First-principles data

CoMnSe4Zn2 in P-42m, tetragonal by revTPSS (remark: doubtful: it includes the strain energy of another functional's geometry) -> energy of formation -0.33 eV per atom
O6SiTi2 in C2, monoclinic by rSCAN (remark: doubtful: it includes the strain energy of another functional's geometry) -> energy of formation -3.17 eV per atom
Cd2Mg3Se6Zn in P3m1, trigonal by PET-OMat-S+D3(BJ) (machine-learned potential) -> energy of formation -0.89 eV per atom
silver aluminum disulfide in P3m1, trigonal by PET-OMat-S+D3(BJ) (machine-learned potential) -> energy of formation -0.80 eV per atom
NaGaSiO4 in I-4 by DFT (LDA) -> energy of formation -2.63 eV per atom
Pb3SSe2TeZn in Amm2, orthorhombic by DFT-HSE06 -> energy of formation -0.50 eV per atom
HgIn2Se2 in R-3m, rhombohedral by PET-OMAD-S (machine-learned potential) (remark: doubtful: it relaxed to a cell whose proportions differ from the given one's by over 8%) -> energy of formation -0.32 eV per atom
SSeZn2 in P-4m2, tetragonal by r²SCAN-L -> energy of formation -0.86 eV per atom
AlPSi in R3m, rhombohedral by DFT-r2SCAN -> energy of formation -0.44 eV per atom
V3Ru in Immm by MS-PBEl -> energy of formation -0.35 eV per atom
La2LuO6Sc in P-6m2, hexagonal by DFT-r2SCAN -> energy of formation -3.46 eV per atom
Cd3HgS2Te2 in P3m1, trigonal by DFT (LDA) -> energy of formation -0.40 eV per atom
Bi4SSe3Te2 in R3m, rhombohedral by DFT (LDA) (remark: doubtful: it includes the strain energy of another functional's geometry) -> energy of formation -0.33 eV per atom
Mg2AgAlS4 in I-42m by DFT-PBEsol -> energy of formation -1.10 eV per atom
V2CoSi2 in Immm by DFT-HSE06 -> energy of formation -0.41 eV per atom
HfS8Ti3 in R-3m, rhombohedral by PET-OMAD-S (machine-learned potential) -> energy of formation -1.40 eV per atom
barium titanium oxide in P2_1/m, monoclinic by DFT-r2SCAN -> energy of formation -3.37 eV per atom [measured: BaTiO3 (P4mm): formation enthalpy = -1660 kJ/mol (298 K, Barin's thermochemical tables)]
BrF3Na4 in Pm-3m, cubic by DFT-r2SCAN -> energy of formation -2.46 eV per atom
ClCu2I3Zn in Cm, monoclinic by PET-OMat-S+D3(BJ) (machine-learned potential) -> energy of formation -0.60 eV per atom
As2CdCuP2Sr4 in Pm, monoclinic by DFT-r2SCAN -> energy of formation -0.96 eV per atom
C3NbTi5 in P31m, trigonal by r²SCAN+SOC -> energy of formation -0.73 eV per atom
AuCu in P-3m1, trigonal by DFT-HSE06 -> energy of formation 0.02 eV per atom [measured: AuCu (AuCu I, P4/mmm): formation enthalpy = -17.9 kJ/mol (298 K)]
Cd7S2Se2Te3 in R3m, rhombohedral by PET-OMat-S (machine-learned potential) -> energy of formation -0.53 eV per atom
In2MoO8Te in Cmmm, orthorhombic by r²SCAN+D3(BJ) -> energy of formation -1.70 eV per atom
Cd4STe4Zn in R3m, rhombohedral by PET-MAD-S 1.6 (machine-learned potential) -> energy of formation -0.60 eV per atom
CNbSiTi in P-3m1, trigonal by r²SCAN+rVV10 -> energy of formation -0.76 eV per atom
Nb3Ru in P4/mmm by WC -> energy of formation -0.22 eV per atom
AgBiIn2Sn in P3m1, trigonal by MACE-MPA-0 (machine-learned potential) -> energy of formation 0.04 eV per atom
PbGeSi2O8 in Immm by DFT-r2SCAN -> energy of formation -1.95 eV per atom
HfRuAl2 in F-43m by SCAN -> energy of formation -0.61 eV per atom
InSe in I4/mcm by N12 -> energy of formation -0.37 eV per atom [measured: InSe (phase not stated): formation enthalpy = -28.2 kcal/mol (298 K, combustion calorimetry)]
Zr4TiGa in P4/mmm by MACE-MPA-0 (machine-learned potential) (remark: doubtful: it relaxed to a cell whose proportions differ from the given one's by over 8%) -> energy of formation -0.15 eV per atom